First-principles data

compound; symmetry; system; functional; V/N [A^3/atom]; lab value
Nb3VN4; R-3m, No. 166; at 5 GPa; PBEsol; 9.9; -
InAuCs2Br6; Fm-3m, No. 225; at 1.5 GPa; PBE; 33.2; -
Rh3MnB2C2; P-6m2, No. 187; -; LDA; 9.3; -
ordered Hf0.5Zr0.5N; C2/m, No. 12; -; SevenNet-l3i5 (machine-learned potential); 12.0; -
reidite (zirconium(IV) silicate); -; -; PBEsol; 9.8; volume = 10.09 Å³/atom (diffraction)
Sc4InN5; C2/m; +2% biaxial strain in the (001) plane; r2SCAN; 12.0; -
ZnSe (zinc monoselenide); R3m, No. 160; -; SevenNet-0+D3(BJ) (machine-learned potential); 22.8; ZnSe (F-43m): volume = 22.76 Å³/atom (diffraction)
AlVO4 (aluminium orthovanadate); P-421m, No. 113; at 12 GPa; PBEsol; 9.0; -
MoTiH; Cm, No. 8; -2.4% biaxial strain in the (100) plane; PBE; 11.2; -
Co14Cr3Pr2; R-3m, No. 166; -; PBE; 13.0; -
Hf2ZrNbO8; Pmm2; -; MACE-MPA-0 (machine-learned potential); 11.3; -
bcc Fe; Im-3m; -; MEAM (force field); 11.7; volume = 11.78 Å³/atom (diffraction)
Pt3Ir; P4/mmm, No. 123; -; WC; 14.9; -
Pt2Si; I4/mmm; -; r2SCAN; 15.5; volume = 15.49 Å³/atom (diffraction)
AlCl3 (aluminium trichloride); C2/m, No. 12; -1% biaxial strain in the (001) plane; revPBE+D3(BJ); 21.1; unstrained AlCl3 (C2/m): volume = 22.09 Å³/atom (diffraction)
wurtzite magnesium telluride; -; +2.4% biaxial strain in the (0001) plane; LDA; 34.0; unstrained MgTe (P63mc): volume = 32.42 Å³/atom (diffraction)